Simulation summary

r2SCAN meta-GGA predicts that Nb2S3Se [P3m1] (remark: doubtful: it includes the strain energy of another functional's geometry) has a ΔEf of -1.1 eV/atom.
MEAM (force field) gives ZrGa2-type Al2Ti (remark: without LO-TO splitting) a highest phonon wavenumber at q = 0 (without LO–TO splitting) of 376 1/cm.
GGA-PBE gives TaHfCN [P3m1] (fixed HfWCN cell) a DOS near EF (about ±0.2 eV) of 0.653 states/eV per atom and a mean Fermi speed of 3.276 10⁵ m/s.
AM05+SOC gives B2 RuSc [Pm-3m] (uniaxially strained by +3% along [110]) a DOS near EF (about ±0.2 eV) of 0.936 states/eV per atom and a mean Fermi speed of 5.009 10⁵ m/s.
GGA-PBE gives GaIn3Sc2N6 [P4mm] (uniaxially strained by +2.4% along [001], zero transverse strain) a mean NN distance of 2.230 angstrom, a shortest Sc–X distance (X in the first shell) of 2.123 angstrom and a distance from Sc to its farthest first-shell neighbor of 2.487 angstrom.
MACE-MPA-0 (machine-learned potential) predicts that ordered Hf0.5Zr0.5O2 [P-4m2] (+1.5% biaxial strain parallel to (100)) has a mean atomic volume of 12 Å³ per atom.
GGA-PBE predicts that zinc tin nitride [P3m1] has a mean atomic volume of 14 Å³ per atom.
vdW-DF-cx gives CuPb2Tl2O6 [I4/mmm] a DOS near EF (about ±0.4 eV) of 0.095 states/eV per atom.
PBE+rVV10L gives RhMn3N [Pm-3m] (under 12 GPa pressure) (remark: without LO-TO splitting) a highest phonon wavenumber at q = 0 (without LO–TO splitting) of 650 1/cm.
PBE+SOC predicts that rocksalt hafnium(IV) carbide (+3% biaxial strain parallel to (110)) has a computed VBM–CBM gap of 0.0 eV.
GGA-PBE gives Cu2Mg [I4/mmm] (remark: doubtful) a lattice parameter c of 8.873 angstrom and a distance from Cu to its farthest first-shell neighbor of 3.200 angstrom.
PBE+D4 predicts that GaLiCs2H4F2 [C2/m] (uniaxially strained by -1% along [001]) has a computed VBM–CBM gap of 2.6 eV.
LAK predicts that Sn4Cu3Au [P2/m] (remark: doubtful: it includes the strain energy of another functional's geometry) has a ΔEf of 0.1 eV/atom.
PBE+U gives NiV5O9F3 [Cm] a magnetization M of 0.4 μB/atom.
GGA-PBEsol gives SnSi7C5Ge3 [Pm] (-0.75% biaxial strain in the (010) plane) a computed VBM–CBM gap of 0.0 eV.
GGA-PBE predicts that Ga3AlAs4 [P3m1] has a hole effective mass mh* harmonically averaged over directions of 0.088 m_0.
GGA-PBE gives GaIn2PAs2 [P3m1] a mean atomic volume of 27 Å³ per atom.
GGA-PBE predicts that LiCsH4SO5 [Cm] (+3% biaxial strain parallel to (001)) has a mean atomic volume of 14 Å³ per atom. In the lab, unstrained LiCsH4SO5 (Cm) shows a volume of 12.84 Å³/atom (diffraction).
HSE06 hybrid DFT gives a 2D sheet of tin(II) oxide (ε_biax = -0.5% in plane) a CBM depth below vacuum of 2.7 eV.
PET-OMat-S (machine-learned potential) gives zinc monosulfide [P63/mmc] a ΔEf of -0.5 eV/atom. As measured, ZnS (phase not stated) has a formation enthalpy of -202.9 kJ/mol (298 K).
r2SCAN meta-GGA gives nickel a mean atomic volume of 11 Å³ per atom. In the lab, it shows a volume of 10.94 Å³/atom (diffraction).
GGA-PBEsol predicts that OsZn4N4 [P-43m] has a mean atomic volume of 13 Å³ per atom.
MACE-MPA-0 (machine-learned potential) gives Zr5C2N3 [R-3m] a ΔEf of -1.4 eV/atom.
SevenNet-l3i5+D3(BJ) (machine-learned potential) gives Zn5MgO6 [P31m] (-2.25% biaxial strain parallel to (0001)) a mean atomic volume of 12 Å³ per atom.